DFT results

At the HSE06 level, P₂Te₃ (R3̄m) shows a computed energy gap of 0.17 eV.
At the HSE06 level, ordered ZrSe₁.₅S₁.₅ (Pm) shows a computed smallest direct band-gap energy E_g,dir of 1.35 eV.
According to r²SCAN, ZrRh₂Cd (Fm3̄m) has a computed energy gap of 0.00 eV.
According to r²SCAN, Al₆Zr₂₄N₁₂F (Amm2) (nonmagnetic calculation) has a theoretical density of 6.29 g/cm3, a cohesion energy of 6.34 eV atom⁻¹ and a DOS at the Fermi level of 0.414 per eV per atom.
At the G0W0@r2SCAN (with r2SCAN's spin-orbit coupling added) level, K₂AuBi (Cmcm) shows a computed smallest direct gap from G0W0 with spin-orbit coupling of 1.85 eV and a lowest direct bandgap relative to the fundamental bandgap (one-shot GW with spin-orbit interaction) of 0.12 eV.
According to r2SCAN+rVV10, LaGaTe₂ (P2₁/m) has a theoretical density of 6.56 g/cm3, a formation energy ΔE_cp relative to the most competing phases of 23 meV/atom and a cohesion energy of 4.33 eV atom⁻¹.
According to r²SCAN, ScHf₅Si₄ (P4/m) has a bulk modulus B of 141 GPa.
At the r²SCAN level, HfNb₄Sb₄ (I4/m) shows an average volume per atom of 21.9 Å³/atom.
At the r2SCAN+rVV10 level, a neutral selenium vacancy (VSe) in Bi₃InSe₆ (R3m) (μ_Se at the Se-rich limit) shows an E_f of 1.84 eV.
According to r²SCAN, a (110)-oriented surface of PtCrSbO₆ (P4₂nm) has a surface energy σ of 1.30 J m⁻².
At the r2SCAN+rVV10 level, LiNbO2 (P63/mmc) shows a computed energy gap of 1.85 eV.
At the G0W0 with spin-orbit coupling level, AlAs (aluminium arsenide) shows a computed energy gap of 2.34 eV. When it is measured, the band gap is 2.16 eV.
According to r²SCAN, Hf₂ZrGeO₈ (I4̄2m) has a total magnetic moment per atom of 0.00 μB per atom.
At the DD-r2SCANH level, NaErCl4 (P2/c) (remark: 4f levels left out) shows a difference between the lowest direct and fundamental band gaps (E_dir − E_g) in DD-r2SCANH of 0.10 eV.
According to r²SCAN, Bi₂Al₄Se₇ (P1̄) (nonmagnetic calculation) has an average volume per atom of 29.1 Å³/atom.
At the r2SCAN, against HSE06's band edges level, a substitutional rhodium impurity at the germanium site (RhGe) in ordered Ge₀.₁₈₇₅Si₀.₈₁₂₅ (P1) shows a donor depth below E_c of 0.51 eV, a defect acceptor level above the valence band edge of 0.88 eV and a deepest defect transition level, from the nearer of the VBM and CBM of 0.51 eV.